Computed values

At the BLYP level, RbO3Br (R3m) (+1% biaxial strain in the (0001) plane) (remark: doubtful: it relaxed to a cell whose proportions differ from the given one's by over 8%) shows a strain energy per atom of 0.413 meV atom⁻¹ and an average in-plane stress (tensile positive) of 0.311 GPa. According to PBE, fcc palladium has a volume of 15.3 Å³/atom. In experiments on it, the volume is 14.75 Å³/atom (diffraction). At the PBEsol level, OsO2 (P42/mnm) shows a volume of 10.6 Å³/atom. Experimentally, it has a volume of 10.75 Å³/atom (diffraction). According to LDA, hydrophilite (calcium chloride) has a computed energy gap of 5.17 eV. Experimentally, it has a band gap of 10.5 eV (single crystal, XPS and quantum yield). According to r2SCAN, zinc-blende HgSe (F-43m) (at 2 GPa) has a lattice constant a of 6.118 Å, a crystal density of 8.109 g/cm^3, a ⟨dNN⟩ of 2.649 Å, a shortest Hg–neighbor distance in the first coordination shell of 2.649 Å, a distance from mercury to the furthest atom in its first coordination sphere of 2.649 Å and a volume change of -3.590 %. As measured, HgSe (F-43m) at ambient pressure has a = 6.08 Å and a density of 8.25 g/cm³ (300 K). According to r2SCAN, WIrGe2 (Fm-3m) has a Debye temperature ΘD from the average sound velocity of 276.4 K. According to PBEsol, RbN3 (P4/mmm) has a bulk modulus B of 20 GPa. In experiments on RbN3 (I4/mcm), the bulk modulus is 18.4 GPa (295 K, in-situ high-pressure X-ray diffraction). According to WC, CaPbS2 (P4/mmm) has a computed energy gap of 0.51 eV. According to PBEsol, Ga₄As₃Sb (P3m1) has a crystal density of 5.383 g/cm^3, a ⟨dNN⟩ of 2.477 Å, a lattice constant a of 4.072 Å, a lattice constant c of 13.44 Å and a mean bond length between the Ga site and its 4 nearest neighbours of 2.503 Å. According to r²SCAN+D4, magnesium oxide (Fm3̄m) (strained +4.5% in shear between [110] and [001]) has a computed energy gap of 5.61 eV. Experiment gives unstrained MgO (Fm-3m) a band gap of 7.6 eV. According to PBEsol, cubic zinc sulfide has a lattice constant a of 5.359 Å, a crystal density of 4.206 g/cm^3, a ⟨dNN⟩ of 2.320 Å, a shortest Zn–neighbor distance in the first coordination shell of 2.320 Å and a distance from zinc to the furthest atom in its first coordination sphere of 2.320 Å. In experiments on it, a = 5.409 Å (sphalerite, 298 K) and the density is 4.08 g/cm³ (cubic). According to PBEsol, GaAl₂PN₂ (Cm) has a bulk modulus B of 142 GPa. At the WC level, Ruddlesden-Popper barium orthostannate shows an effective mass of electrons of 0.38 m_0. At the PET-MAD-S 1.6 (machine-learned potential) level, Na2Te (Fm-3m) shows a volume of 32.0 Å³/atom. When it is measured, the volume is 32.42 Å³/atom (diffraction). At the PBE0@PBE level, CaC2-type barium peroxide ((001) plane strained biaxially by +1.2%) shows a computed direct band gap of 4.603 eV. According to PET-OMAD-S (machine-learned potential), InGaN₂ (R3m) has a volume of 13.4 Å³/atom. According to PBEsol, TiNi₂Zr (Fm3̄m) (at the lattice parameters of TiNi₂Al) has a net magnetization of 0.00 Bohr magnetons per atom. At the RPBE level, alpha-titanium (at 6 gigapascals) shows a volume of 17.0 Å³/atom. When Ti (P63/mmc) at ambient pressure is measured, the volume is 17.66 Å³/atom (diffraction). At the PET-OMat-S+D3(BJ) (machine-learned potential) level, stishovite (silica) (P4₂/mnm) shows a volume of 7.9 Å³/atom. When it is measured, the volume is 7.76 Å³/atom (diffraction). At the PBE+D3(BJ) level, Mg4H5F3 (Imm2) shows a directional harmonic mean hole mass ⟨1/mh*⟩⁻¹ of 1.323 m_0 and an E_mix (ref. MgF₂ and MgH₂, both P42/mnm) of 25.88 meV atom⁻¹. According to SevenNet-l3i5 (machine-learned potential), ScAlN2 (P3m1) has a volume of 12.6 Å³/atom. At the PBEsol level, face-centered cubic iridium shows a bulk modulus B of 392 GPa. When Ir (Fm-3m) is measured, the bulk modulus is 370.37 GPa (cubic, 298 K). According to PET-OMAD-S (machine-learned potential), hcp magnesium has a volume of 22.4 Å³/atom. When Mg (P63/mmc) is measured, the volume is 23.79 Å³/atom (diffraction). At the PBE0 level, zincblende aluminum phosphide (F4̄3m) shows a computed energy gap of 3.04 eV. In the lab, AlP (F-43m) shows a band gap of 2.52 eV (0 K, indirect). At the PBEsol level, InAlN₂ (R3̄m) ((0001) plane strained biaxially by +1%) shows a volume of 10.6 Å³/atom. At the PBEsol level, ZrSiC₂ (R3m) shows a directional harmonic mean hole mass ⟨1/mh*⟩⁻¹ of 0.796 m_0. According to r2SCAN, hexagonal tungsten carbide (-2.4% [0001] uniaxial strain) has a ρab (phonon-limited, 300 K) of 10.13 μΩ cm, a phonon-limited resistivity along the c axis at 300 K of 15.39 μΩ cm, an electron-phonon coupling constant λ of 0.159 and an electron mean free path at 300 K of 24.30 nm. As measured, unstrained WC (P-6m2) has a resistivity of 19.2 μΩ cm (printed as conductivity). According to PET-OMAD-S (machine-learned potential), CsCl-type TiRe has an aggregate compressional wave velocity VP of 4.892 km s⁻¹, a shear sound speed (polycrystalline) of 2.335 km s⁻¹ and a Debye temperature ΘD from the average sound velocity of 319.5 K. At the HSE06@PBE level, hexagonal lanthanum oxysulfide (P3̄m1) (at 8 gigapascals) shows a computed direct band gap of 4.995 eV. According to PET-OMAD-S (machine-learned potential), AuAgLi₂ (Fm3̄m) (at the lattice parameters of AuAgZn₂) has a shear modulus (VRH average) of 12.64 GPa, a VRH Young's modulus of 34.92 GPa, an elastic stiffness c11 of 50.28 GPa, an elastic stiffness c12 of 48.41 GPa, an elastic stiffness c44 of 37.77 GPa and a Poisson's ratio from the Hill-averaged bulk and shear moduli of 0.381. At the PBEsol level, GaAl₂PSb₂ (Cm) shows an effective mass of electrons of 0.22 m_0. At the LDA level, boron nitride (F4̄3m) ((001) plane strained biaxially by +1%) shows an effective mass of electrons of 0.39 m_0.